Simulation summary

formula; space group; system; measured; method; remark; result
Be1 Na1 Sb1; P63/mmc, hexagonal; -; -; r2SCAN+rVV10; -; "lattice thermal conductivity along a at 300 K by the Boltzmann equation in r2SCAN 10.60 W/(m K); lattice thermal conductivity along b at 300 K by the Boltzmann equation in r2SCAN 10.60 W/(m K); lattice thermal conductivity along c at 300 K by the Boltzmann equation in r2SCAN 1.69 W/(m K); free path beyond which half of the heat is carried at 300 K by the Boltzmann equation in r2SCAN 36.2 nm; mean lattice thermal conductivity with one isotope of each element at 300 K by the Boltzmann equation in r2SCAN 7.70 W/(m K); share of the heat-carrying phonons' scattering that is by four-phonon collisions at 300 K by the Boltzmann equation in r2SCAN 24.0 %"
zinc thiogallate(112) surface; P-42m, tetragonal; -; -; r²SCAN; -; surface energy 0.61 J/m2
YScB4; P6/mmm; -; -; Meep, on r2SCAN; -; "wire-grid extinction ratio at 365 nm 22.6 dB; wire-grid transmittance at 365 nm 66 %"
Mg1 O1 Sc2; P63/mmc, hexagonal; -; -; r2SCAN, harmonic; -; "lowest optical phonon at Γ (negative if imaginary) by r2SCAN 49 cm⁻¹; highest phonon at Γ without the LO shift by r2SCAN 426 cm⁻¹; lowest phonon among the waves that double the cell (negative if imaginary) by r2SCAN 32 cm⁻¹; most imaginary phonon (negative, or 0 if there is none) by r2SCAN 0 cm⁻¹; top of the phonon spectrum by r2SCAN 427 cm⁻¹; mean phonon frequency by r2SCAN 249 cm⁻¹"
As3 K1 Si3; Pbam, orthorhombic; temperature: 300; -; HSE; -; "lattice thermal conductivity in its best direction at 300 K by the Boltzmann equation in HSE06 4.86 W/(m K); mean lattice thermal conductivity with one isotope of each element at 300 K by the Boltzmann equation in HSE06 2.18 W/(m K); share of the heat-carrying phonons' scattering that is by four-phonon collisions at 300 K by the Boltzmann equation in HSE06 11.2 %; free path beyond which half of the heat is carried at 300 K by the Boltzmann equation in HSE06 13.0 nm; lattice thermal conductivity along a at 300 K by the Boltzmann equation in HSE06 1.08 W/(m K); lattice thermal conductivity along b at 300 K by the Boltzmann equation in HSE06 0.48 W/(m K)"
Cu1 In5 Te8; P-4, tetragonal; -; Cu1 In5 Te8 (alloy, I-42m): band gap 0.94 eV (UV-vis absorption); HSE; -; calculated band gap 1.06 eV
Na4PbSi2Se6; C2; (10-1) surface; -; r2SCAN+rVV10; -; surface energy 0.48 J/m2
Ca(BrO3)2·H2O; P21/c, monoclinic; -; -; r2SCAN0; -; net magnetic moment 0.00 μB/atom
Cd4Te3Se; Pmm2; temperature: 300; -; HSE; -; lattice thermal conductivity along c at 300 K by the Boltzmann equation in HSE06 5.16 W/(m K)
scheelite-type calcium tungstate; -; -; -; derived from AMSET without the carriers' screening of phonons (r2SCAN's bands fitted to HSE06's, with spin-orbit coupling), and from the phonons' Boltzmann equation (r2SCAN+U); -; peak figure of merit with electrons at 900 K for the lattice scaled from 300 K 0.0973
CuAu-ordered CuInS2; P-4m2; (001) surface; CuInS2 (I-42d): ionisation energy 5.05 eV; r²SCAN; -; ionization energy 5.06 eV
La4Au2O9; Pbcn; -; -; DD-r2SCANH with spin-orbit coupling; -; calculated band gap 4.26 eV
Cr1 Se4 Ti1 V1; Cm, monoclinic; -; -; HSE; -; calculated band gap 1.18 eV
HfS5; Cmcm; -; -; vdW-DF3-opt2; -; net magnetic moment 0.00 μB/atom
As1 In1 O3; R3m, rhombohedral; -; -; r²SCAN; -; "lattice thermal conductivity along a at 300 K by the Boltzmann equation in r2SCAN 7.25 W/(m K); lattice thermal conductivity along b at 300 K by the Boltzmann equation in r2SCAN 7.25 W/(m K); lattice thermal conductivity along c at 300 K by the Boltzmann equation in r2SCAN 6.27 W/(m K); free path beyond which half of the heat is carried at 300 K by the Boltzmann equation in r2SCAN 57.3 nm; mean lattice thermal conductivity with one isotope of each element at 300 K by the Boltzmann equation in r2SCAN 6.92 W/(m K); share of the heat-carrying phonons' scattering that is by four-phonon collisions at 300 K by the Boltzmann equation in r2SCAN 12.8 %"
scandium metaphosphate; Cc, monoclinic; -; ScP3O9 (I-43d): volume 14.33 Å³/atom (diffraction); r²SCAN; -; volume 13.3 Å³/atom
Au1 In1 Zr1(210) surface; F-43m, cubic; -; -; r²SCAN; -; work function 4.04 eV
copper aluminum disulfide; R-3m, rhombohedral; -; -; a photodiode's simulation (drift-diffusion, with HSE06's gap and AMSET on r2SCAN's bands); -; "photodiode bandwidth 9.24 GHz; bandwidth-efficiency product 9.24 GHz; saturation current density 475.8 A/cm²; quantum efficiency at 355 nm 100 %"
C2 Fe1 Ho1; Amm2, orthorhombic; -; -; r²SCAN; 4f moments left out; "largest atomic moment 1.65 μB; magnetisation 0.00 T; size of the spin polarisation at Fermi level 0.00 %; lead of parallel spins over the best other order -12 meV per magnetic atom"
y-yttrium pyrosilicate; -; -; "Y2Si2O7 (C2/m): shear modulus 65 GPa; Y2Si2O7 (beta (type C), C2/m): Young's modulus 188 GPa (ceramic, 300 K, nanoindentation)"; r²SCAN; -; "shear modulus 63 GPa; Young's modulus 160 GPa"
O5 Pb3 Ti1; P4/nmm, tetragonal; -; -; r2SCAN+rVV10; -; formation energy -1.89 eV/atom
Mg6 Pd1(100) surface; Cmcm, orthorhombic; -; -; r²SCAN; -; work function 3.49 eV
Ga1 Nb1 Os2(211) surface; Fm-3m, cubic; -; -; r²SCAN; -; surface energy 2.93 J/m2
Ag1 Cu1 Ga2 Se4; I-4, tetragonal; -; -; r²SCAN; -; volume 23.3 Å³/atom
magnesium orthotellurate; R-3, rhombohedral; gap: HSE06, wavelength: 193, thickness: 500; -; an independent-particle absorption spectrum (r2SCAN, shifted to HSE06's gap); -; "calculated height of the onset of absorption above the band gap 0.44 eV; refractive index at 193 nm 2.14; birefringence at 193 nm 0.024"
Hg3 Te4 Zn1; I-42m, tetragonal; temperature: 300; -; Boltzmann equation in the hybrid HSE06; -; "mean width of the phonons, as a share of their frequency, at 300 K by the Boltzmann equation in HSE06 6.21 %; share of the lattice thermal conductivity that is tunnelling between modes at 300 K by the Boltzmann equation in HSE06 8.54 %"
Cu4 S4 Ti1; I-42m, tetragonal; -; -; ensemble Monte Carlo (on r2SCAN's valleys corrected by HSE06); with imaginary phonons left out; drift velocity of electrons at 100 kV/cm 0.46 10⁷ cm/s
Mg2IrIn; F-43m; -; -; r²SCAN; -; net magnetic moment 0.00 μB/atom
Ba1 Ga1 K1; P-3m1, trigonal; -; -; r²SCAN; the magnetic order is undecided; "largest atomic moment 0.02 μB; magnetisation 0.02 T; size of the spin polarisation at Fermi level 22 %"
Ta2GaC MAX phase; P63/mmc; -; -; Eliashberg theory (on r2SCAN's linear response, with PBEsol's spin-orbit correction); -; "Sommerfeld coefficient γ in r2SCAN, with any correction for spin-orbit coupling 5.76 mJ/(mol K²); superconducting temperature by anisotropic Eliashberg theory in r2SCAN, with any correction for spin-orbit coupling 1.1 K; electron-phonon coupling λ 0.47; superconducting temperature by isotropic Eliashberg theory 1.0 K; London penetration depth without defects in r2SCAN, with any correction for spin-orbit coupling 49 nm; coherence length without defects in r2SCAN, with any correction for spin-orbit coupling 495 nm"
Ba5Bi2O2; Ima2; -; -; DD-r2SCANH with spin-orbit coupling; -; excess of the least direct gap over the band gap by DD-r2SCANH 0.11 eV
Cs1 Hg1 Nd1 Se3; Cmcm, orthorhombic; -; volume 31.80 Å³/atom (153 K, diffraction); HSE; -; volume 33.6 Å³/atom